K4ZnSb2 [R-3m] / MACE-MPA-0 (machine-learned potential) / formation energy from the elements -0.4 eV atom⁻¹
NaMgCuF₆ [P312] / r2SCAN meta-GGA / formation energy from the elements -2.7 eV atom⁻¹
NbMo₂Se₆ [Cm], two-dimensional structure, 1 layer / rVV10 / formation energy from the elements -0.6 eV atom⁻¹
SnGe₂ [C2/m] / rMS-RPBEl (remark: doubtful: it includes the strain energy of another functional's geometry) / formation energy from the elements 0.1 eV atom⁻¹
FePt₂Ga [I4/mmm] / SCAN+rVV10 (remark: doubtful: it includes the strain energy of another functional's geometry) / formation energy from the elements -0.6 eV atom⁻¹
Pt4SSe4Te3 [Pm] / r2SCAN+D3(BJ) / formation energy from the elements -0.4 eV atom⁻¹
UCuO₄ [P2₁/c] / DFT-LDA (remark: doubtful: it includes the strain energy of another functional's geometry) / formation energy from the elements -2.5 eV atom⁻¹
MgCdZn2Se4 [Cm] / DFT (PBEsol) / formation energy from the elements -0.8 eV atom⁻¹
Nb₂Mo₈CuPtAl₄ [Cm] / vdW-DF3-opt1 (remark: doubtful: it includes the strain energy of another functional's geometry) / formation energy from the elements -0.2 eV atom⁻¹
HfNb₂Si₂ [P4/mbm] / DFT (PBEsol) / formation energy from the elements -0.8 eV atom⁻¹
Ti₂NbB₄ [Immm] / HSE06 hybrid DFT (remark: doubtful: it includes the strain energy of another functional's geometry) / formation energy from the elements -1.0 eV atom⁻¹
Cd₂Cu₃Ga [P6₃/mmc] / r2SCAN+D4 (remark: doubtful: it includes the strain energy of another functional's geometry) / formation energy from the elements -0.1 eV atom⁻¹
LaPtGe2 [Cmcm] / PET-OMat-S (machine-learned potential) / formation energy from the elements -0.9 eV atom⁻¹
TaPt₂SeS₄Te [Cm] / HSE06+D3(BJ) (remark: doubtful: it includes the strain energy of another functional's geometry) / formation energy from the elements -0.6 eV atom⁻¹
Cu2GeSe3 [Cmc21] / SevenNet-0 (machine-learned potential) / formation energy from the elements -0.3 eV atom⁻¹; vs observed: Cu2GeSe3 (Cc): formation enthalpy = -173.9 kJ/mol (powder, 298 K, EMF with a solid Cu+ electrolyte)
Cd₄ZnTe₅ [Cm] / DFT (PBEsol) / formation energy from the elements -0.4 eV atom⁻¹
RbAu₂AsS₄ [I222] / TPSS (remark: doubtful: it includes the strain energy of another functional's geometry) / formation energy from the elements -0.3 eV atom⁻¹
SrPt₂In₃ [Cmcm] / SG4 (remark: doubtful: it includes the strain energy of another functional's geometry) / formation energy from the elements -0.5 eV atom⁻¹
AuBiTe [P2₁3] / DFT (PBEsol) / formation energy from the elements -0.1 eV atom⁻¹
ScBr₂I [C2/m], two-dimensional structure, 1 layer / optPBE-vdW (remark: doubtful: it includes the strain energy of another functional's geometry) / formation energy from the elements -1.8 eV atom⁻¹
TiTcCoSn [F-43m] / HSE06 hybrid DFT (remark: doubtful: it includes the strain energy of another functional's geometry) / formation energy from the elements -0.4 eV atom⁻¹
Hf₂Zr₂S₅O [Cm] / r2SCAN meta-GGA / formation energy from the elements -2.0 eV atom⁻¹
HfZrGa₂ [I4₁md] / MACE-MPA-0 (machine-learned potential) / formation energy from the elements -0.6 eV atom⁻¹
CoCuInBi [Pmc2₁] / HSE06 hybrid DFT (remark: doubtful: it includes the strain energy of another functional's geometry) / formation energy from the elements 0.4 eV atom⁻¹